{"formula": "beta-tridymite SiO₂", "observed": "SiO2 (amorphous): electron mass 0.5 m_e (film, tunnelling effective mass, thermally grown thin oxide, Fowler-Nordheim tunnelling)", "xc": "r2SCAN", "electron band mass [mₑ]": 0.60}
{"formula": "Ag6InSn", "sg": "P4/mmm", "case": "-3% biaxial strain in the (001) plane", "xc": "PBEsol", "volume [Å^3/atom]": 18}
{"formula": "InGaN₂ (indium gallium nitride)", "sg": "P-4m2", "case": "ε_[001] = +4.5%, uniaxial", "xc": "r2SCAN", "lowest zone-centre optic mode frequency (negative when imaginary) [1/cm]": 146.4}
{"formula": "Li3Cu5", "sg": "P3m1", "xc": "PBE", "crystallographic density Dx [g/cm^3]": 5.436, "mean nearest-neighbor separation [Å]": 2.592, "cell parameter a [Å]": 2.622, "cell parameter along the c axis [Å]": 17.37, "average distance from the Cu site to its 12 nearest neighbors [Å]": 2.606}
{"formula": "Si-XII", "case": "pressure: 7.5 GPa", "observed": "Si (diamond, Fd-3m) at ambient pressure: highest zone-centre phonon 519.5 cm⁻¹ (Raman)", "xc": "EDIP (force field)", "remark": "without LO-TO splitting", "highest phonon wavenumber at q = 0 (without LO–TO splitting) [1/cm]": 704}
{"formula": "V₃PdCu₃Mg intermetallic", "sg": "P4mm", "xc": "PBEsol", "enthalpy of formation [eV/atom]": 0.1}
{"formula": "YAlO3", "sg": "R32", "case": "-1.2% uniaxial strain along [1-100]", "observed": "unstrained YAlO3 (P63/mmc): volume 12.34 Å³/atom (diffraction)", "xc": "r2SCAN", "volume [Å^3/atom]": 11}
{"formula": "Co2Pd", "sg": "P-3m1", "case": "-1% biaxial strain in the (0001) plane", "xc": "PBEsol", "out-of-plane strain ε⊥ for the (0001) orientation [%]": 0.671}
{"formula": "T′-La₂PdO₄", "observed": "density 7.177 g/cm³ (powder, X-ray), a = 4.055, c = 12.62 Å (diffraction)", "xc": "PBEsol", "crystallographic density Dx [g/cm^3]": 7.369, "mean nearest-neighbor separation [Å]": 2.105, "cell parameter a [Å]": 3.940, "cell parameter along the c axis [Å]": 13.01, "average distance from the Pd site to its 4 nearest neighbors [Å]": 1.970}
{"formula": "IrPtSi₂ (iridium platinum silicide)", "sg": "Pmc2₁", "xc": "PET-MAD-S 1.6 (machine-learned potential)", "volume [Å^3/atom]": 15}
{"formula": "W4Ag", "sg": "Fmmm", "case": "+2.4% biaxial strain in the (001) plane", "xc": "PBE", "density of states within about 0.2 eV of the Fermi energy [states/eV per atom]": 0.584, "strain energy per atom [meV atom⁻¹]": 26.04, "mean in-plane stress (negative in compression) [GPa]": 10.04}
{"formula": "Ag3 Br2 I1", "sg": "P-3m1", "xc": "GFN1-xTB (tight binding)", "elastic constant C33 [GPa]": 61.33, "elastic constant C44 [GPa]": 16.47}